Computed values

V2PdPtGe2 in Pmc21 by DFT (PBEsol) (remark: not the ground state) => volume 14.5 Å³/atom
BiKSTe in Cm, No. 8 by PET-OMAD-S+D3(BJ) (machine-learned potential) => volume 29.8 Å³/atom
SrSb₄O₆Br₂ in I4/mmm, No. 139 by r2SCAN+D3(BJ) => volume 17.8 Å³/atom
Zn₂Hg₄S₃Te₃ in P3m1, No. 156, at 1.5 GPa by SOGGA => volume 26.6 Å³/atom
Al₂Fe₂Y in I4/mmm, No. 139 by DFT (PBEsol) => volume 15.9 Å³/atom
paramelaconite (Cu₄O₃) by MACE-MPA-0 (machine-learned potential) => volume 12.3 Å³/atom; vs observed: volume 12.09 Å³/atom (diffraction)
ordered ScAs₀.₅Sb₀.₅ in R-3m, No. 166 by DFT (PBEsol) => volume 22.1 Å³/atom
chalcopyrite SnZnAs₂, +2.4% uniaxial deformation along [110] by PET-OMAD-S (machine-learned potential) => volume 25.3 Å³/atom; vs observed: unstrained SnZnAs2 (I-42d): volume 25.04 Å³/atom (diffraction)
ordered Cs₂AgP₀.₅As₀.₅ in Amm2, No. 38, +1.6% (100) biaxial strain by r2SCAN meta-GGA => volume 36.7 Å³/atom
LiPt3 in Pm-3m by PET-OMat-S (machine-learned potential) => volume 14.5 Å³/atom
C₂F₆Zn in P2₁/c, No. 14, at 2 GPa by r2SCAN+D3(BJ) => volume 11.5 Å³/atom
Ni₂SrO₆ in P-31m, No. 162 by TM => volume 12.3 Å³/atom
Cd5S3SeTe in R3m, at 8 GPa by CHGNet 0.3.0 (machine-learned potential) => volume 20.8 Å³/atom
Sn₃AgAu₄Sr₂ in P-4m2, No. 115 by DFT (PBEsol) => volume 24.0 Å³/atom
TaBaNO₂ in P4/mmm, No. 123 by r2SCAN meta-GGA => volume 13.8 Å³/atom
ordered Hf₀.₅Ti₀.₅Rh₃In₂ in Amm2, No. 38, -2% (001) biaxial strain by r2SCAN meta-GGA => volume 16.0 Å³/atom
CuIr in I4₁/amd, No. 141 by HSE06 hybrid DFT => volume 13.0 Å³/atom
Al₃PAs₂ in P-3m1, No. 164 by GFN1-xTB (tight binding) => volume 16.7 Å³/atom
LiNbIrAl in P4/nmm by PET-OMat-S (machine-learned potential) => volume 15.4 Å³/atom
ordered Sn₀.₁₈₇₅Ge₀.₄₃₇₅Si₀.₃₇₅ in R3m, No. 160 by DFT (PBEsol) => volume 23.7 Å³/atom
SnCoMg₂ in P6₃/mmc, No. 194, +0.5% (0001) biaxial strain by PET-OMat-S (machine-learned potential) => volume 18.5 Å³/atom
Hf3Cr2In3 in Immm, no spin by DFT (PBEsol) => volume 18.3 Å³/atom
GaZn₄Pt₂Si in P-62m, No. 189 by r2SCAN meta-GGA => volume 15.3 Å³/atom
ordered Nb₀.₅Ta₁.₅C in C2/m, No. 12, +1.5% (001) biaxial strain by DFT (PBEsol) => volume 13.9 Å³/atom
Kr in Fm-3m by r2SCAN+D3(BJ) => volume 46.3 Å³/atom
Cd2GeSe4 in P1 by DFT (PBEsol) (remark: doubtful: it relaxed to a cell whose proportions differ from the given one's by over 8%) => volume 27.0 Å³/atom
GaNi₂Cr in P4/mmm, No. 123 by MACE-MPA-0 (machine-learned potential) => volume 12.4 Å³/atom
Co3CuInSb in P3m1 by r2SCAN meta-GGA (remark: doubtful) => volume 13.9 Å³/atom
TaTl₂SCl₅ in I4mm, No. 107 by HSE06 hybrid DFT => volume 28.7 Å³/atom
RuFeK₂O₆ in R3m, No. 160, -1% uniaxial deformation along [0001] by SevenNet-l3i5 (machine-learned potential) => volume 14.5 Å³/atom
AuCsBr₂I in I4/mmm, No. 139 by B1WC => volume 36.2 Å³/atom
GaAu₂CoSc₄ in R-3m, No. 166 by DFT (PBEsol) => volume 17.8 Å³/atom